Calculations on the (010) surface of wolframite-type MgMoO$_{4}$ (thickness t = 11.4 Å) with PBEsol yield a calculated VBM–CBM gap of 2.81 eV. When MgMoO4 (C2/m) is measured, the optical gap is 4.97 eV (the energy at which the edge's Urbach tails converge, from 100 to 500 K, by optical absorption, on a single crystal).